Calculated properties

| compound | symmetry | case | theory | remark | result | measured |
|---|---|---|---|---|---|---|
| Sn3Si4C3 | R3m | - | DFT (LDA) | - | average volume per atom 17 Å³ per atom | - |
| PtSeO4 | I-4 | - | DFT-r2SCAN | - | harmonic average of the effective mass of holes over crystal directions 2.829 m_0 | - |
| zinc silicon diarsenide | Pna21 | - | PET-MAD-S 1.6 (machine-learned potential) | - | formation enthalpy -0.3 eV/atom | ZnSiAs2 (I-42d): formation enthalpy = -0.241 eV/atom |
| Au3Cu | I4/mmm | - | PET-MAD-S 1.6 (machine-learned potential) | without LO-TO splitting | top zone-centre optical mode 151 cm-1 | - |
| L12 tantalum trialuminide | - | - | HSE12 | - | average volume per atom 16 Å³ per atom | TaAl3 (I4/mmm): volume = 15.75 Å³/atom (293 K, diffraction) |
| KAgSe | P4/nmm | +1.8% shear strain between [001] and [110] | PET-OMAD-S (machine-learned potential) | without LO-TO splitting | top zone-centre optical mode 147 cm-1 | - |
| LaIrZn | P-6m2 | +1.6% uniaxial strain along [1-100] | rev-vdW-DF2 | without LO-TO splitting | top zone-centre optical mode 207 cm-1 | - |
| Sr2Hf3O8 | C2/m | at 1.5 GPa | DFT-PBEsol | without LO-TO splitting | top zone-centre optical mode 656 cm-1 | - |
| NiGaO3 | P63/mmc | +0.5% biaxial strain in the (11-20) plane | rev-vdW-DF2 | - | D(E) averaged from about 0.2 eV below to about 0.2 eV above EF 0.259 states/eV per atom; spin polarization near EF 98.60 %; largest local magnetic moment (spin contribution) 0.750 Bohr magnetons | - |
| Ca3GeF2 | Cmcm | - | MS1 | - | average volume per atom 22 Å³ per atom | - |
| CrFeCoSn | F-43m | - | DFT (LDA) | - | formation enthalpy 0.1 eV/atom | - |
| Na2AgInSe2 | P-6m2 | on the lattice of Na2AgAuSe2 | MS2 | - | D(E) averaged from about 0.2 eV below to about 0.2 eV above EF 0.277 states/eV per atom | - |